{"compound": "TiSnSSe3", "system": "sheet, +2% uniaxial strain along a shortest lattice vector", "method": "r²SCAN", "uniaxial stress, positive in tension [N/m]": 1.338}
{"compound": "Ca4V2O7", "space_group": "#64", "method": "PBE+U", "lattice constant a [Å]": 13.09, "lattice constant b [Å]": 5.315, "lattice constant c [Å]": 9.809}
{"compound": "delafossite CuAlO2", "space_group": "#166", "system": "-1.2% biaxial strain parallel to (0001)", "experiment": "unstrained CuAlO2 (R-3m): volume = 10.04 Å³/atom (diffraction)", "method": "rigid-ion Morse (force field)", "volume [Å³ per atom]": 9.6}
{"compound": "cubic ZnS", "system": "-0.5% biaxial strain parallel to (111)", "experiment": "unstrained ZnS (zincblende, F-43m): band gap = 3.8 eV (direct)", "method": "PBE0@PBE", "calculated band gap [eV]": 4.09}
{"compound": "AlB2", "space_group": "#191", "system": "constrained to the MgB2 lattice", "method": "LDA", "calculated band gap [eV]": 0.00}
{"compound": "CdZn4O5", "space_group": "#119", "method": "PBEsol", "remark": "doubtful: the gap is so narrow that the bands may be inverted", "mean electron effective mass [electron masses]": 0.06}
{"compound": "Ti3TaNb4Ru8", "space_group": "#99", "method": "PET-OMat-S (machine-learned potential)", "remark": "without LO-TO splitting", "highest zone-center phonon frequency [cm⁻¹]": 284}
{"compound": "cubic MgPb2TeO6", "method": "HSE06@PBE", "calculated band gap [eV]": 3.90}
{"compound": "W", "space_group": "#229", "experiment": "volume = 15.85 Å³/atom (diffraction)", "method": "PBEsol", "volume [Å³ per atom]": 15.7}
{"compound": "HfCrCSi", "space_group": "#160", "system": "external pressure of 6 GPa", "method": "PBE", "remark": "doubtful", "lattice constant c [Å]": 18.63}
{"compound": "orthorhombic ZnGeN2", "system": "-3% biaxial strain parallel to (001)", "method": "PET-OMAD-S (machine-learned potential)", "energy relative to the unstrained cell [meV/atom]": 26.17, "mean in-plane stress, positive in tension [GPa]": -12.76}
{"compound": "LaAgAl3", "space_group": "#107", "method": "r²SCAN", "volume [Å³ per atom]": 21.1}
{"compound": "Ba2TiSi2O8", "space_group": "P4bm", "system": "+1.5% biaxial strain in the (001) plane", "experiment": "unstrained Ba2TiSi2O8 (P4bm): volume = 14.54 Å³/atom (diffraction)", "method": "MACE-MPA-0 (machine-learned potential)", "volume [Å³ per atom]": 15.5}
{"compound": "SnWO5", "space_group": "#107", "method": "vdW-DF-cx", "remark": "doubtful", "hole mass (harmonic mean over directions) [m_e]": 1.597}
{"compound": "AlB2-type YB2", "space_group": "#191", "experiment": "volume = 12.12 Å³/atom (diffraction)", "method": "CHGNet 0.3.0 (machine-learned potential)", "volume [Å³ per atom]": 12.2}
{"compound": "Sn2Si3C4Ge", "space_group": "#160", "system": "external pressure of 4.5 GPa", "method": "optB88-vdW", "volume [Å³ per atom]": 14.5}
{"compound": "Ag2Ta8O21", "space_group": "#12", "method": "SevenNet-l3i5 (machine-learned potential)", "volume [Å³ per atom]": 11.7}
{"compound": "KO3Cl phase II", "space_group": "R3m", "experiment": "KO3Cl (P21/m): volume = 17.05 Å³/atom (diffraction)", "method": "MACE-MPA-0 (machine-learned potential)", "remark": "doubtful: it relaxed to a cell whose proportions differ from the given one's by over 8%", "volume [Å³ per atom]": 18.9}
{"compound": "SrMgF4", "space_group": "#36", "method": "PBE", "remark": "without LO-TO splitting", "highest zone-center phonon frequency [cm⁻¹]": 479}
{"compound": "SrZn2As2", "space_group": "P-3m1", "method": "PBE+D3(BJ)", "volume [Å³ per atom]": 22.0}
{"compound": "Sn3Si5", "space_group": "#35", "system": "-1% axial strain in the [100] direction", "method": "LDA", "volume [Å³ per atom]": 23.9}
{"compound": "TiRu3O8", "space_group": "#10", "method": "r²SCAN", "remark": "doubtful: it includes the strain energy of another functional's geometry", "formation energy [eV per atom]": -1.67}
{"compound": "Al3B5N8", "space_group": "#156", "system": "external pressure of 1 GPa", "method": "r2SCAN+D3(BJ)", "calculated band gap [eV]": 0.00}
{"compound": "CuGaS2", "space_group": "#156", "system": "-4.5% biaxial strain parallel to (0001)", "method": "LDA", "remark": "doubtful", "density of states within about 0.2 eV of the Fermi level [states/eV per atom]": 0.112}